Within DFT-r2SCAN, CaYSeS (R3m) is found to have a volume of 23.3 Å³ per atom. Within DFT-r2SCAN, CdHg2Zn2Te5 (R3m) is found to have a formation energy of -0.39 eV per atom. Within r2SCAN+D3(BJ), monoclinic N2SeS2O2 (C2/c) (under 2 GPa pressure) is found to have a longest distance from Se to its first shell of neighbours of 1.809 Å and a change in volume of -10.48 %. Within DFT-PBEsol, monoclinic HgZn3S2Se2 (Pm) (uniaxial strain ∥ [100]: +3%, transverse dimensions constant) is found to have a theoretical smallest direct gap of 0.616 eV. cubic MgHfPtZn (F-43m) (under 10 GPa pressure) was studied in SevenNet-l3i5 (machine-learned potential), where its volume equals 16.1 Å³ per atom. Within rVV10, alpha-GeSe (Pnma) is found to have a highest zone-centre vibration of the computed cell of 209.2 cm⁻¹. trigonal HfTi2C2N (P3m1) was studied in MACE-MPA-0 (machine-learned potential), where its bulk modulus equals 262 GPa. Within DFT-r2SCAN, triclinic La4Se5S (P-1) is found to have a transverse speed of sound in a polycrystal of 1.975 km/s and an elastic Debye temperature of 202.6 K. tetragonal PdCuZn2 (P4/mmm) was studied in DFT-PBEsol, where its elastic constant C13 equals 145.2 GPa, its elastic constant C33 equals 164.1 GPa, its elastic constant C44 equals 90.22 GPa, its Drude plasma energy (mean over directions) equals 7.941 eV, its Drude plasma energy (in the basal plane) equals 7.825 eV and its Drude plasma energy (along c) equals 8.166 eV. Within DFT-HSE06, hexagonal LaPtSn (P-6m2) (under biaxial strain of -3.6% in the (11-20) plane) is found to have a theoretical band gap of 0.00 eV. Within HSE03, Mg10GdY (C2/m) is found to have a net magnetic moment of 0.62 μB per atom. Within DFT-PBEsol, Zr2N (P42/mnm) is found to have a resistivity from phonons at 300 K (in the basal plane) of 32.01 μΩ cm, a resistivity from phonons at 300 K (along c) of 14.19 μΩ cm, an electron-phonon coupling constant λ of 0.362 and an electrons' mean free path at 300 K of 7.207 nm. Within AM05, CrB-type ScSi (-1% axial strain in the [010] direction) is found to have a density of states within about 0.2 eV of the Fermi level of 0.528 states/eV per atom and a mean Fermi velocity of 4.266 10⁵ m/s. CuRh2 (I4/mmm) was studied in PBEsol+SOC, where its density of states within about 0.2 eV of the Fermi level equals 1.431 states/eV per atom. hexagonal Ti4In3 (P6/mmm) was studied in DFT-PBEsol, where its volume equals 18.5 Å³ per atom. Within DFT-PBEsol, orthorhombic Hf3BN2 (Immm) is found to have a lowest optical phonon at the zone centre (negative if imaginary) of 126.8 cm⁻¹. cubic Zr6AgGa (Pm-3) was studied in rSCAN, where its volume equals 20.8 Å³ per atom. tetragonal HfZrLi2 (P4mm) was studied in DFT-HSE06 (remark: without LO-TO splitting), where its highest zone-center phonon frequency equals 339 cm⁻¹. trigonal LaZrCo2Si2 (P-3m1) was studied in DFT-r2SCAN, where its volume equals 17.7 Å³ per atom. tetragonal Nb3Sc2Zn (P4/mmm) was studied in DFT-HSE06, where its theoretical band gap equals 0.00 eV. tetragonal Ba2MoO4 (I4/mmm) was studied in DFT-r2SCAN, where its density of states within about 0.2 eV of the Fermi level equals 0.385 states/eV per atom. monoclinic YAlN2 (C2/m) was studied in DFT (LDA), where its volume equals 13.4 Å³ per atom. PbNb2O6 (C2/m) was studied in SevenNet-l3i5 (machine-learned potential), where its volume equals 15.5 Å³ per atom. Experimentally, PbNb2O6 (R3m) has a volume of 13.62 Å³/atom (diffraction). Within DFT-HSE06, orthorhombic FeAl (Imma) (under biaxial strain of +2% in the (001) plane) (remark: doubtful: it relaxed to a cell whose proportions differ from the given one's by over 8%) is found to have a volume of 13.6 Å³ per atom. Experiment gives unstrained FeAl (Pm-3m) a volume of 12.32 Å³/atom (diffraction). orthorhombic VMoSi2 (Pmm2) was studied in DFT-r2SCAN, where its theoretical band gap equals 0.00 eV. rhombohedral Mg3HgS2Se2 (R3m) was studied in DFT (LDA) (remark: doubtful), where its static dielectric constant equals 9.4. cubic MoCo3 (Pm-3m) was studied in DFT-r2SCAN, where its lattice constant a equals 3.562 Å, its density equals 10.02 g/cm³ and its mean distance to the nearest neighbour equals 2.519 Å. Within r2SCAN+rVV10, PtAl4Si (P4/mmm) is found to have a volume of 17.3 Å³ per atom. Within DFT-PBEsol, LaTaSi (P4/nmm) (on the lattice of LaZrSi) is found to have a resistivity from phonons at 300 K (in the basal plane) of 58.67 μΩ cm, a resistivity from phonons at 300 K (along c) of 105.6 μΩ cm, an electron-phonon coupling constant λ of 0.418 and an electrons' mean free path at 300 K of 3.657 nm. Within DFT-r2SCAN, monoclinic Sn4Te3Se (C2) is found to have a density of 6.082 g/cm³, a mean distance to the nearest neighbour of 3.052 Å, a lattice constant a of 5.911 Å, a lattice constant b of 14.68 Å, a lattice constant c of 5.894 Å and a β of the conventional cell of 90.81 °. Within DFT-r2SCAN, trigonal AlGaN2 (P3m1) (superlattice, 3/3 stacking) is found to have a mean lattice thermal conductivity at 300 K of 134.9 W/(m K), a lattice thermal conductivity across the c axis at 300 K of 167.7 W/(m K), a lattice thermal conductivity along the c axis at 300 K of 69.40 W/(m K) and a mean lattice thermal conductivity at 300 K with a single isotope of each element of 146.5 W/(m K). tetragonal Ti3WZn2 (P4/mmm) (lattice parameters set to Ti3WAl2 values) was studied in DFT-HSE06, where its density of states within about 0.2 eV of the Fermi level equals 0.586 states/eV per atom.